Simulation summary

AgCaS3Y [P-3m1, trigonal] by r2SCAN => total magnetic moment per atom 0.00 Bohr magnetons per atom
Ga3K [I-4m2, tetragonal] by r2SCAN => mass per unit volume 4.33 g/cm3, energy above the lowest-energy combination of other phases -10 meV/atom, energy of cohesion 2.57 eV per atom
LaNi5Sb3 [Cmcm, orthorhombic] by r2SCAN => mass per unit volume 8.39 g/cm3, energy above the lowest-energy combination of other phases 45 meV/atom, energy of cohesion 4.29 eV per atom, DOS at E_F 0.64 per eV per atom
LiO9ReV2 [P4/n, tetragonal] by r2SCAN (remark: without LO-TO splitting) => highest Γ-point phonon frequency 1072 1/cm
Ca2LiN2Pt [Pmmm, orthorhombic] by r2SCAN+rVV10 => net transport spin polarization along the majority-spin direction 0.0 %, rms group velocity of electrons at the Fermi energy 8.62 10⁵ m/s, ω_p,min over all directions 0.44 eV, resistivity–MFP product 24.7 10⁻¹⁶ Ω m², resistivity–mean free path product along the most favorable axis 8.5 10⁻¹⁶ Ω m², ω_p,max 7.06 eV
K2O2 [Cmce, orthorhombic] by r2SCAN+rVV10 => lowest optical phonon frequency at Γ 94 1/cm, frequency of the highest optical mode at the Γ point (LO–TO splitting included) 845 1/cm
Ba2TeO4 [Fmm2] by r2SCAN => total magnetic moment per atom 0.00 Bohr magnetons per atom
GaInO3 [R3c, rhombohedral] by r2SCAN => V/N 11.0 Å3/atom [expt.: GaInO3 (P63/mmc): volume 11.42 Å³/atom (diffraction)]